BLYP predicts that AgO2RbZn (I4mm, tetragonal) has a calculated band gap Eg of 0.00 eV.
DFT (PBEsol) gives FeGeK2Te4 (I-42m, tetragonal) (+0.5% [001] uniaxial strain) a total magnetic moment per atom of 0.50 μB/atom.
DFT (PBEsol) predicts that Ge2Nb2TiY (P4mm, tetragonal) has a density of electronic states g(E) within roughly 0.2 eV on either side of the Fermi level of 0.820 states/eV per atom, an orientationally averaged unscreened plasma frequency of 3.360 eV, an intraband plasma energy for polarisation parallel to the basal plane of 3.535 eV, a Drude ħω_p (c-axis component) of 2.981 eV, a direction-averaged resistivity scaling figure of merit (ρ0λ) of 15.38 10⁻¹⁶ Ω m² and a ρ0λ within the basal plane of 13.84 10⁻¹⁶ Ω m².
r2SCAN meta-GGA gives CdHg2S3TeZn (Amm2, orthorhombic) (+2.25% shear, axes [010] and [001]) (remark: without LO-TO splitting) a highest Γ-point phonon frequency of 287 cm⁻¹.
rev-vdW-DF2 gives alpha-HgS a calculated band gap Eg of 0.95 eV. As measured, HgS (P3221) has a band gap of 2.0 eV.
DFT (PBEsol) gives AuInTe2 (P1, triclinic) (under biaxial strain of -0.8% in the (001) plane) (remark: doubtful) an average electronic part of the relative permittivity of 16.46 and a n_avg (long-wavelength limit, mean over directions) of 4.058. As measured, AuInTe2 (amorphous) has a refractive index of 3.8 (film, at 650 nm).
DFT (PBEsol) gives Ag2AlSiZn4 (P-6m2, hexagonal) a ΔHf of 0.17 eV/atom.
GW (G₀W₀@r2SCAN) predicts that BrCaI2K (P1, triclinic) (+3% (001) biaxial strain, out-of-plane dimension fixed) has a calculated band gap Eg of 6.31 eV.
r2SCAN meta-GGA predicts that As5Ga6Sb (Cm, monoclinic) has a ρ of 5.269 g cm⁻³, a mean NN distance of 2.472 angstrom, a lattice constant a of 7.043 angstrom, a b lattice parameter of 12.20 angstrom, a cell length c of 7.106 angstrom and a β (conventional cell) of 109.2 degrees.
HSE06+D3(BJ) predicts that AuAsS2 (Cm) has a calculated band gap Eg of 0.49 eV.
rVV10 predicts that HfS2Se2Sn (Cm, monoclinic) has a lowest zone-center optical phonon frequency (negative if imaginary) of 30.26 cm⁻¹.
r2SCAN meta-GGA predicts that MgS5Zn4 (I-4, tetragonal) has a ΔHf of -1.12 eV/atom.
optB86b-vdW predicts that Au2MgSn (Pm, monoclinic) has a density of electronic states g(E) within roughly 0.2 eV on either side of the Fermi level of 0.336 states/eV per atom and an avg. Fermi velocity vF of 8.569 10⁵ m/s.
r2SCAN meta-GGA predicts that GaN2Sc (R-3m, rhombohedral) (-2% [0001] uniaxial strain) has a strain energy per atom of 5.540 meV atom⁻¹ and a σ (uniaxial, tension positive) of -8.473 GPa.
DFT-LDA predicts that HfPtSe6Ti (P312, trigonal) (remark: doubtful: the gap is so narrow that the bands may be crossed or inverted) has a calculated smallest direct gap of 0.423 eV.
AM05 gives Al2CaO6Ti (R3, rhombohedral) (remark: doubtful) a me* of 3.15 mₑ.